compound	symmetry	method	result	experiment
RbLiCd3S4	R3m	an optimally tuned hybrid (PBE-based, with a spin-orbit correction)	computed difference between the minimum direct gap and the fundamental gap with the optimally tuned hybrid functional 0.00 eV	-
grumiplucite (Bi2HgS4)	-	r2SCAN+rVV10	computed min. direct gap 1.29 eV	band gap 1.41 eV (powder, diffuse reflectance)